Simulation summary

Within r²SCAN, K3Na2LiAsP17 in P1 is found to have a lattice thermal conductivity along a at 300 K by the Boltzmann equation in r2SCAN of 0.28 W/(m K), a lattice thermal conductivity along b at 300 K by the Boltzmann equation in r2SCAN of 0.31 W/(m K), a lattice thermal conductivity along c at 300 K by the Boltzmann equation in r2SCAN of 0.29 W/(m K), a free path beyond which half of the heat is carried at 300 K by the Boltzmann equation in r2SCAN of 6.5 nm, a mean lattice thermal conductivity with one isotope of each element at 300 K by the Boltzmann equation in r2SCAN of 0.29 W/(m K) and a share of the heat-carrying phonons' scattering that is by four-phonon collisions at 300 K by the Boltzmann equation in r2SCAN of 31.6 %.

ordered BeSiAs1.5P0.5 in C2, no. 5 was studied in r²SCAN, where its lattice thermal conductivity along a at 300 K by the Boltzmann equation in r2SCAN equals 92.75 W/(m K), its lattice thermal conductivity along b at 300 K by the Boltzmann equation in r2SCAN equals 90.58 W/(m K), its lattice thermal conductivity along c at 300 K by the Boltzmann equation in r2SCAN equals 88.62 W/(m K), its free path beyond which half of the heat is carried at 300 K by the Boltzmann equation in r2SCAN equals 597.5 nm, its mean lattice thermal conductivity with one isotope of each element at 300 K by the Boltzmann equation in r2SCAN equals 91.39 W/(m K) and its share of the heat-carrying phonons' scattering that is by four-phonon collisions at 300 K by the Boltzmann equation in r2SCAN equals 7.5 %.

Within r²SCAN, monoclinic LaTaO4 in P21/c, no. 14 is found to have a lattice thermal conductivity along a at 300 K by the Boltzmann equation in r2SCAN of 1.82 W/(m K), a lattice thermal conductivity along b at 300 K by the Boltzmann equation in r2SCAN of 2.44 W/(m K), a lattice thermal conductivity along c at 300 K by the Boltzmann equation in r2SCAN of 4.19 W/(m K), a free path beyond which half of the heat is carried at 300 K by the Boltzmann equation in r2SCAN of 8.5 nm, a mean lattice thermal conductivity with one isotope of each element at 300 K by the Boltzmann equation in r2SCAN of 2.79 W/(m K) and a share of the heat-carrying phonons' scattering that is by four-phonon collisions at 300 K by the Boltzmann equation in r2SCAN of 8.4 %.

Within r²SCAN, Lu3TaO7 in C2221, no. 20 is found to have a lattice thermal conductivity along a at 300 K by the Boltzmann equation in r2SCAN of 1.81 W/(m K), a lattice thermal conductivity along b at 300 K by the Boltzmann equation in r2SCAN of 2.00 W/(m K), a lattice thermal conductivity along c at 300 K by the Boltzmann equation in r2SCAN of 2.65 W/(m K), a free path beyond which half of the heat is carried at 300 K by the Boltzmann equation in r2SCAN of 18.0 nm, a mean lattice thermal conductivity with one isotope of each element at 300 K by the Boltzmann equation in r2SCAN of 2.15 W/(m K) and a share of the heat-carrying phonons' scattering that is by four-phonon collisions at 300 K by the Boltzmann equation in r2SCAN of 14.7 %.

Within r²SCAN+rVV10, 3R-WS2 in R3m is found to have a lattice thermal conductivity along a at 300 K by the Boltzmann equation in r2SCAN of 197.72 W/(m K), a lattice thermal conductivity along b at 300 K by the Boltzmann equation in r2SCAN of 197.72 W/(m K), a lattice thermal conductivity along c at 300 K by the Boltzmann equation in r2SCAN of 2.68 W/(m K), a free path beyond which half of the heat is carried at 300 K by the Boltzmann equation in r2SCAN of 337.8 nm, a mean lattice thermal conductivity with one isotope of each element at 300 K by the Boltzmann equation in r2SCAN of 179.95 W/(m K) and a share of the heat-carrying phonons' scattering that is by four-phonon collisions at 300 K by the Boltzmann equation in r2SCAN of 5.0 %. Experimentally, WS2 (P63/mmc) has a thermal conductivity of 124 W/(m K) (in the basal plane, 295 K) and a thermal conductivity of 2.9 W/(m K) (along c, 295 K, frequency-domain thermoreflectance).

h-BN in P63/mmc was studied in r²SCAN+rVV10, where its lattice thermal conductivity along a at 300 K by the Boltzmann equation in r2SCAN equals 286.99 W/(m K), its lattice thermal conductivity along b at 300 K by the Boltzmann equation in r2SCAN equals 286.99 W/(m K), its lattice thermal conductivity along c at 300 K by the Boltzmann equation in r2SCAN equals 6.62 W/(m K), its free path beyond which half of the heat is carried at 300 K by the Boltzmann equation in r2SCAN equals 73.4 nm, its mean lattice thermal conductivity with one isotope of each element at 300 K by the Boltzmann equation in r2SCAN equals 246.42 W/(m K) and its share of the heat-carrying phonons' scattering that is by four-phonon collisions at 300 K by the Boltzmann equation in r2SCAN equals 10.0 %. In the lab, it shows a thermal conductivity of 400 W/(m K) (hexagonal, in the basal plane, 298 K, bulk, approximate) and a thermal conductivity of 2.9 W/(m K) (hexagonal (α-BN), along c).

vysotskite (PdS) in P42/m was studied in r²SCAN, where its lattice thermal conductivity along a at 300 K by the Boltzmann equation in r2SCAN equals 24.29 W/(m K), its lattice thermal conductivity along b at 300 K by the Boltzmann equation in r2SCAN equals 24.29 W/(m K), its lattice thermal conductivity along c at 300 K by the Boltzmann equation in r2SCAN equals 18.49 W/(m K), its free path beyond which half of the heat is carried at 300 K by the Boltzmann equation in r2SCAN equals 149.5 nm, its mean lattice thermal conductivity with one isotope of each element at 300 K by the Boltzmann equation in r2SCAN equals 24.67 W/(m K) and its share of the heat-carrying phonons' scattering that is by four-phonon collisions at 300 K by the Boltzmann equation in r2SCAN equals 12.4 %.

Within r²SCAN, Lu4HfGe2O12 in Pmmn is found to have a lattice thermal conductivity along a at 300 K by the Boltzmann equation in r2SCAN of 11.85 W/(m K), a lattice thermal conductivity along b at 300 K by the Boltzmann equation in r2SCAN of 14.15 W/(m K), a lattice thermal conductivity along c at 300 K by the Boltzmann equation in r2SCAN of 12.49 W/(m K), a free path beyond which half of the heat is carried at 300 K by the Boltzmann equation in r2SCAN of 94.3 nm, a mean lattice thermal conductivity with one isotope of each element at 300 K by the Boltzmann equation in r2SCAN of 13.08 W/(m K) and a share of the heat-carrying phonons' scattering that is by four-phonon collisions at 300 K by the Boltzmann equation in r2SCAN of 2.9 %.

Within r²SCAN+rVV10, ordered MgTe0.25Se0.75 in R3m, no. 160 is found to have a lattice thermal conductivity along a at 300 K by the Boltzmann equation in r2SCAN of 13.35 W/(m K), a lattice thermal conductivity along b at 300 K by the Boltzmann equation in r2SCAN of 13.35 W/(m K), a lattice thermal conductivity along c at 300 K by the Boltzmann equation in r2SCAN of 8.43 W/(m K), a free path beyond which half of the heat is carried at 300 K by the Boltzmann equation in r2SCAN of 65.6 nm, a mean lattice thermal conductivity with one isotope of each element at 300 K by the Boltzmann equation in r2SCAN of 12.53 W/(m K) and a share of the heat-carrying phonons' scattering that is by four-phonon collisions at 300 K by the Boltzmann equation in r2SCAN of 16.5 %.

Ag3CuSi2Te6 in P1, no. 1 was studied in r²SCAN+rVV10, where its lattice thermal conductivity along a at 300 K by the Boltzmann equation in r2SCAN equals 0.53 W/(m K), its lattice thermal conductivity along b at 300 K by the Boltzmann equation in r2SCAN equals 0.55 W/(m K), its lattice thermal conductivity along c at 300 K by the Boltzmann equation in r2SCAN equals 0.57 W/(m K), its free path beyond which half of the heat is carried at 300 K by the Boltzmann equation in r2SCAN equals 16.4 nm, its mean lattice thermal conductivity with one isotope of each element at 300 K by the Boltzmann equation in r2SCAN equals 0.55 W/(m K) and its share of the heat-carrying phonons' scattering that is by four-phonon collisions at 300 K by the Boltzmann equation in r2SCAN equals 25.2 %.

HgZn2S3 in Fdd2, no. 43 was studied in r²SCAN, where its lattice thermal conductivity along a at 300 K by the Boltzmann equation in r2SCAN equals 1.50 W/(m K), its lattice thermal conductivity along b at 300 K by the Boltzmann equation in r2SCAN equals 1.69 W/(m K), its lattice thermal conductivity along c at 300 K by the Boltzmann equation in r2SCAN equals 1.88 W/(m K), its free path beyond which half of the heat is carried at 300 K by the Boltzmann equation in r2SCAN equals 50.7 nm, its mean lattice thermal conductivity with one isotope of each element at 300 K by the Boltzmann equation in r2SCAN equals 1.71 W/(m K) and its share of the heat-carrying phonons' scattering that is by four-phonon collisions at 300 K by the Boltzmann equation in r2SCAN equals 25.4 %.

molybdenite (MoS2) in P63/mmc, no. 194 was studied in r²SCAN+rVV10, where its lattice thermal conductivity along a at 300 K by the Boltzmann equation in r2SCAN equals 100.12 W/(m K), its lattice thermal conductivity along b at 300 K by the Boltzmann equation in r2SCAN equals 100.12 W/(m K), its lattice thermal conductivity along c at 300 K by the Boltzmann equation in r2SCAN equals 4.34 W/(m K), its free path beyond which half of the heat is carried at 300 K by the Boltzmann equation in r2SCAN equals 158.1 nm, its mean lattice thermal conductivity with one isotope of each element at 300 K by the Boltzmann equation in r2SCAN equals 81.65 W/(m K) and its share of the heat-carrying phonons' scattering that is by four-phonon collisions at 300 K by the Boltzmann equation in r2SCAN equals 1.6 %. Experimentally, it has a thermal conductivity of 52 W/(m K) (in the basal plane, 298 K, few-layer, laser-power-dependent Raman) and a thermal conductivity of 3.5 W/(m K) (along c, 295 K, picosecond transient thermoreflectance).